DFT results

tetragonal LiNaTeO<sub>4</sub> (space group I-4) by PBEsol => elastic stiffness constant C<sub>33</sub> 24.79 GPa, elastic stiffness constant C<sub>44</sub> 9.50 GPa, ν (Hill average) 0.372, polycrystalline longitudinal sound velocity 3.381 km/s, v<sub>t</sub> (polycrystal) 1.524 km/s, Θ<sub>D</sub> (elastic) 201.6 K
Sr2MnZnO2Se2 (space group Cm), on the lattice of Sr2MnZnO2S2 by HSE06 => net magnetic moment μ 0.00 μ_B/atom
tetragonal Be<sub>4</sub>CsAs<sub>3</sub> (space group P4/mmm) by MS0 => CBM effective mass 0.37 m₀
tetragonal TaNa<sub>3</sub>Se<sub>4</sub> (space group I-42m) by r2SCAN+D3(BJ)-ATM => enthalpy of formation -1.12 eV atom⁻¹
orthorhombic Sn<sub>3</sub>HfO<sub>8</sub> (space group C222) by SCAN+rVV10 => calculated band gap 3.05 eV
hexagonal GaCdY (space group P6<sub>3</sub>mc), at 4 gigapascals by r2SCAN => N(E) within ~0.2 eV of E<sub>F</sub> 0.134 states/eV per atom
monoclinic YIn<sub>3</sub>Sb<sub>2</sub>Te<sub>6</sub> (space group Cm) by optB88-vdW (remark: doubtful: it includes the strain energy of another functional's geometry) => enthalpy of formation -0.43 eV atom⁻¹
tetragonal TlCs<sub>4</sub>I<sub>4</sub>Cl (space group I4) by r2SCAN => atomic volume 53.6 Å³/atom
rhombohedral MgRb<sub>4</sub>P<sub>2</sub> (space group R-3m) by HSE06 => lowest ω<sub>opt</sub>(Γ) (< 0 if imaginary) 38.59 1/cm
B1 ZrC by RPA@r2SCAN => enthalpy of formation -0.99 eV atom⁻¹; vs experiment: formation enthalpy -48.5 kcal/mol (298 K)
trigonal VZr<sub>2</sub>S<sub>2</sub>Se<sub>4</sub> (space group P3m1) by PBEsol+DMFT => calculated band gap 0.00 eV
hexagonal IrKO<sub>2</sub> (space group P6<sub>3</sub>/mmc) by MS2 (remark: doubtful: it includes the strain energy of another functional's geometry) => enthalpy of formation -0.91 eV atom⁻¹
tetragonal MgO (space group P4<sub>2</sub>/mnm) by r2SCAN => elastic stiffness constant C<sub>33</sub> 223.9 GPa, elastic stiffness constant C<sub>44</sub> 49.19 GPa, ν (Hill average) 0.346; vs experiment: MgO (rock salt, Fm-3m): Poisson's ratio 0.183 (300 K, Hill average from single-crystal constants, ultrasonic pulse)
tetragonal Cu<sub>2</sub>PdCoN (space group P4/mmm), ε<sub>biax</sub> = -1.5% in the (001) plane by r2SCAN => atomic volume 11.2 Å³/atom
monoclinic In<sub>5</sub>Cu<sub>2</sub>Sr (space group C2/m) by PBEsol => N(E) within ~0.2 eV of E<sub>F</sub> 0.307 states/eV per atom
orthorhombic GaAu<sub>2</sub>Ta (space group Cmmm) by HSE03 => N(E) within ~0.4 eV of E<sub>F</sub> 0.390 states/eV per atom
monoclinic AsSb<sub>3</sub>Se<sub>4</sub>Te<sub>2</sub> (space group Pm) by rVV10 (remark: doubtful: the gap is so narrow that the bands may be crossed or inverted) => calculated direct band gap 0.179 eV
cubic CsFr<sub>3</sub>At<sub>4</sub> (space group Im-3m) by r2SCAN+D3(BJ)-ATM => hole effective mass (harmonic mean over directions) 0.875 m₀, highest zone-center phonon frequency of the computed cell 54.77 1/cm, energy of mixing ΔE<sub>mix</sub> (reference states: FrAt and CsAt, both in space group Pm-3m) 0.590 meV/atom
orthorhombic Sc<sub>4</sub>As<sub>3</sub>Sb (space group Cmmm) by HSE06 => N(E) within ~0.2 eV of E<sub>F</sub> 0.087 states/eV per atom
rhombohedral GaIn<sub>3</sub>Se<sub>2</sub>S<sub>2</sub> (space group R3m), uniaxially strained by +1.5% along [11-20] by HSE06+D3(BJ) (remark: without LO-TO splitting) => highest-frequency Γ mode without LO–TO splitting 298 1/cm
tetragonal GaAg<sub>2</sub>BaGe (space group I4mm) by MACE-MPA-0 (machine-learned potential) => modulus of rigidity (Hill average) 23.32 GPa, Young's modulus (Voigt–Reuss–Hill average) 60.78 GPa, elastic stiffness constant C<sub>11</sub> 93.55 GPa, elastic stiffness constant C<sub>12</sub> 25.72 GPa, elastic stiffness constant C<sub>13</sub> 42.32 GPa, elastic stiffness constant C<sub>33</sub> 59.52 GPa
AcF2I (space group P-3m1), -1.6% uniaxial strain along [1-100] by r2SCAN+rVV10 => energy difference ΔE with respect to the unstrained lattice 1.794 meV/atom, uniaxial normal stress (compression negative) -1.518 GPa
orthorhombic CdFe<sub>3</sub> (space group Cmmm) by PBEsol (remark: doubtful: a reported test of magnetic order or of stability may not show what is said of it) => net magnetic moment μ 1.82 μ_B/atom
tetragonal PbCsBr<sub>3</sub> (space group I4/mcm), ε<sub>biax</sub> = +0.8% in the (110) plane by PBEsol => average electronic part of the relative permittivity 4.595, direction-averaged n(0) 2.144
triclinic WSc<sub>2</sub>Y<sub>4</sub>O<sub>12</sub> (space group P1) by PBEsol => K<sub>0</sub> 154 GPa
6H-PbI2 (space group P3m1) by r2SCAN+rVV10 => atomic volume 42.4 Å³/atom; vs experiment: volume 41.84 Å³/atom (diffraction)
orthorhombic Ti<sub>2</sub>WNbSi<sub>4</sub> (space group Pmm2) by r2SCAN => enthalpy of formation -0.31 eV atom⁻¹
trigonal MgRaPH (space group P3m1), in the unit cell of RaMgAsH by PBEsol => lowest ω<sub>opt</sub>(Γ) (< 0 if imaginary) 111.2 1/cm
tetragonal Al<sub>2</sub>CuAgSe<sub>4</sub> (space group I-4), at 4 gigapascals by r2SCAN+SOC => atomic volume 21.9 Å³/atom
tetragonal HgAu<sub>2</sub>GeTe<sub>4</sub> (space group I-42m) by r2SCAN => atomic volume 31.7 Å³/atom
monoclinic CaBaN<sub>12</sub> (space group Pm) by PET-OMat-S (machine-learned potential) (remark: doubtful: the cell and its end members may not have kept one structure) => energy of mixing ΔE<sub>mix</sub> (reference states: BaN<sub>6</sub> and CaN<sub>6</sub>, both in space group P21/m) 19.31 meV/atom
orthorhombic VInO<sub>4</sub> (space group Cmcm) by PET-OMAD-S (machine-learned potential) => modulus of rigidity (Hill average) 41.51 GPa, Young's modulus (Voigt–Reuss–Hill average) 106.5 GPa, ν (Hill average) 0.282, polycrystalline longitudinal sound velocity 5.414 km/s, v<sub>t</sub> (polycrystal) 2.981 km/s, Θ<sub>D</sub> (elastic) 414.3 K